Computed values

HSE06 predicts that Sr2BiAsO2Te3 (space group Cm) has a formation energy of -1.40 eV/atom. PBEsol gives HfMo2N2 (space group Immm) a mean density of states in a window of roughly ±0.2 eV centred on EF of 0.469 states/eV per atom. r2SCAN+D3(BJ) predicts that C₈H₁₈N₄O₆ (space group P2₁/c) (remark: doubtful) has a hole effective mass mh* harmonically averaged over directions of 6.642 m_0. PBEsol predicts that MnFe₄Co₂Pd (space group P4/mmm) has a mean density of states in a window of roughly ±0.4 eV centred on EF of 1.067 states/eV per atom, a spin polarization around the Fermi energy of -25.75 %, a highest Gamma-point phonon wavenumber of the calculated cell of 325.2 cm^-1, a highest spin moment of any atom of 2.745 μB and a ΔE vs. I4/mmm order of 7.550 meV/atom. SCAN predicts that Ba₂SrCaTe₄ (space group P2/m) has a hole effective mass mh* harmonically averaged over directions of 0.413 m_0. WC predicts that Na2LiSbTe4 (space group I-4) has a calculated E_gap of 0.22 eV. MACE-MPA-0 (machine-learned potential) predicts that CuNbMo₁₄ (space group Cmmm) has a formation energy of 0.05 eV/atom. r2SCAN+rVV10 gives SnPb₇Se₄Te₄ (space group Pm) ((010) biaxial strain, ε∥ = -2.4%, ε⊥ = 0) a ⟨dNN⟩ of 3.047 Å, a shortest Sn–X distance (X in the first shell) of 2.984 Å and a maximum first-shell Sn–neighbour separation r_max of 3.178 Å. PBEsol0 gives Zr₂HfS₂Se₄ (space group P3m1) (under biaxial strain of +1.5% in the (0001) plane) a photon energy at which the absorption coefficient reaches 10 μm⁻¹ of 2.700 eV, a reflectance R at λ = 589 nm of 27.70 %, a n(589 nm) of 3.222, an optical constant k at λ = 589 nm of 0.000, a n(193 nm) of 2.602 and an optical constant k at λ = 193 nm of 1.782. HSE06 predicts that PdRu (space group P3̄m1) has a mean density of states in a window of roughly ±0.2 eV centred on EF of 0.939 states/eV per atom. PBEsol gives YF₃ (space group P6₃/mmc) a volume per atom of 11.4 Å3/atom. In the lab, YF3 (Pnma) shows a volume of 11.95 Å³/atom (diffraction). SevenNet-0 (machine-learned potential) predicts that Zn₃CuSe₄ (space group P4̄3m) has a volume per atom of 23.1 Å3/atom.